MgZn3S3Se (Amm2) by PBEsol → calculated minimum direct band gap 1.861 eV
SrI$_{2}$ (P-62m) by HSE06 → calculated minimum direct band gap 4.119 eV
CaF2 (P42/mnm) by AM05 → calculated minimum direct band gap 6.902 eV; vs experiment: CaF2 (Fm-3m): smallest direct gap = 12.1 eV (far-UV reflectance)
Ga₂ZnSeSTe₂ (P1), under biaxial strain of -2% in the (100) plane by PBEsol → calculated minimum direct band gap 1.279 eV
SiS2 (P42/nmc), on the lattice of GeS2 by HSE06+D3(BJ) → calculated minimum direct band gap 2.899 eV
TiRuFeGe (F-43m), +1.5% uniaxial strain along [001] by HISS → calculated minimum direct band gap 2.003 eV, energy relative to the unstrained structure 3.184 meV atom⁻¹, uniaxial normal stress (compression negative) 5.315 GPa
YWN3 (R3c) by DD-r2SCANH → calculated minimum direct band gap 2.505 eV
CsAgCdTe$_{2}$ (I-4m2) by HSEsol → calculated minimum direct band gap 1.684 eV
AgAu$_{2}$TeSe$_{3}$I (Cm), uniaxial strain ε = -1.5% along [001] by HSE06 → calculated minimum direct band gap 1.480 eV
RbBeSb (P-6m2) by PBEsol+D3(BJ) → calculated minimum direct band gap 0.786 eV
K$_{3}$CuO$_{2}$ (Ibam) by revM11 → calculated minimum direct band gap 7.924 eV
NaCl-type TlI, lattice fixed to that of TlAt by r2SCAN → calculated minimum direct band gap 2.608 eV; vs experiment: unstrained TlI (Cmcm): band gap = 2.87 eV (single crystal, 2 K, polarised reflectance)